First-principles data

1. rutile MgF<sub>2</sub>, -1% biaxial strain in the (001) plane: PBEsol V/N 11 Å³ per atom [experimental value: unstrained MgF2 (P42/mnm): volume 10.73 Å³/atom (diffraction)]
2. Hf4CN2 (Cmme), +0.8% biaxial strain in the (001) plane: PBEsol V/N 13 Å³ per atom
3. hcp Al (P6<sub>3</sub>/mmc, no. 194): PBE V/N 17 Å³ per atom [experimental value: Al (Fm-3m): volume 16.60 Å³/atom (diffraction)]
4. In<sub>4</sub>Al<sub>2</sub>N<sub>3</sub>Sb<sub>3</sub> (Cm, no. 8): r2SCAN V/N 23 Å³ per atom
5. ScGaO<sub>3</sub> (R3c, no. 161): PET-MAD-S 1.6 (machine-learned potential) V/N 11 Å³ per atom
6. MoSi2-type TaNi<sub>2</sub>, at 5 GPa: PET-MAD-S 1.6 (machine-learned potential) V/N 13 Å³ per atom [experimental value: TaNi2 (I4/mmm) at ambient pressure: volume 13.23 Å³/atom (diffraction)]
7. PbSiGe6 (Amm2), -0.8% uniaxial strain along [010]: GFN1-xTB (tight binding) V/N 26 Å³ per atom
8. EuGe2-type CaSi<sub>2</sub>: PET-OMAD-S (machine-learned potential) V/N 21 Å³ per atom [experimental value: volume 22.25 Å³/atom (diffraction)]
9. K3Au3Sb2 (R-3m), -1.5% uniaxial strain along [0001]: PET-OMat-S (machine-learned potential) V/N 32 Å³ per atom [experimental value: unstrained K3Au3Sb2 (R-3m): volume 29.83 Å³/atom (diffraction)]
10. AuPd4In3 (P-6m2): PET-OMat-S (machine-learned potential) V/N 19 Å³ per atom
11. ordered Ta<sub>0.5</sub>Nb<sub>0.5</sub>S<sub>4</sub> (P422, no. 89): PBE V/N 19 Å³ per atom
12. Mo3ReS8 (Pmm2), +1.5% uniaxial strain along [010]: PBE+D3(BJ) V/N 17 Å³ per atom
13. thortveitite-type Mn<sub>2</sub>P<sub>2</sub>O<sub>7</sub>, +1% biaxial strain in the (100) plane: LDA V/N 11 Å³ per atom [experimental value: unstrained Mn2P2O7 (C2/m): volume 11.45 Å³/atom (diffraction)]
14. cubic perovskite BaIrO<sub>3</sub>: RPBE V/N 14 Å³ per atom [experimental value: volume 13.79 Å³/atom (diffraction)]
15. ordered Ge<sub>0.5</sub>Si<sub>0.5</sub>O<sub>2</sub> (F-43m, no. 216): SevenNet-0+D3(BJ) (machine-learned potential) V/N 19 Å³ per atom
16. PbBeS<sub>2</sub> (P-6m2, no. 187): r2SCAN+rVV10 V/N 25 Å³ per atom
17. B6N5As (R32): r2SCAN+rVV10 V/N 11 Å³ per atom
18. AlBNP (P-6m2, no. 187): PBE+D3 V/N 15 Å³ per atom
19. Mn<sub>2</sub>FePt (P4/mmm, no. 123): PBE V/N 13 Å³ per atom
20. SnSi<sub>3</sub>C<sub>2</sub>Ge<sub>2</sub> (R3m, no. 160): LDA V/N 16 Å³ per atom
21. HfZrTi<sub>2</sub>Si<sub>4</sub> (Pmmm, no. 47), at 3 GPa: PET-OMAD-S (machine-learned potential) V/N 15 Å³ per atom
22. rock-salt AlAs (Fm-3m): PET-MAD-S 1.6 (machine-learned potential) V/N 18 Å³ per atom [experimental value: AlAs (F-43m): volume 22.67 Å³/atom (diffraction)]
23. In<sub>2</sub>Ga<sub>2</sub>AsP<sub>3</sub> (Imm2, no. 44), at 0.5 GPa: vdW-DF-cx V/N 21 Å³ per atom
24. wurtzite BeO (P6<sub>3</sub>mc, no. 186): r2SCAN V/N 7 Å³ per atom [experimental value: volume 6.90 Å³/atom (diffraction)]
25. MoFeB (Fmmm, no. 69): PET-OMat-S (machine-learned potential) V/N 11 Å³ per atom
26. Pb<sub>2</sub>ZrSnO<sub>6</sub> (P4/mmm, no. 123): MACE-MPA-0 (machine-learned potential) V/N 14 Å³ per atom
27. LuCu<sub>4</sub>Al<sub>8</sub> (I4/mmm, no. 139): PET-MAD-S 1.6 (machine-learned potential) V/N 15 Å³ per atom
28. rock-salt CdTe, -4.5% biaxial strain in the (001) plane: r2SCAN V/N 27 Å³ per atom [experimental value: unstrained CdTe (F-43m): volume 34.01 Å³/atom (diffraction)]
29. In<sub>2</sub>GaAlAs<sub>4</sub> (Pmm2, no. 25): CHGNet 0.3.0 (machine-learned potential) V/N 26 Å³ per atom
30. LaY (R3m, no. 160), at 4 GPa: PET-MAD-S 1.6 (machine-learned potential) V/N 31 Å³ per atom
31. ordered Cd<sub>0.5</sub>Hg<sub>0.5</sub>Te (Pmc2<sub>1</sub>, no. 26), +2.4% uniaxial strain along [100]: PET-OMAD-S (machine-learned potential) V/N 35 Å³ per atom
32. Dy<sub>2</sub>V<sub>3</sub>Ir (P6<sub>3</sub>/mmc, no. 194): PBE V/N 18 Å³ per atom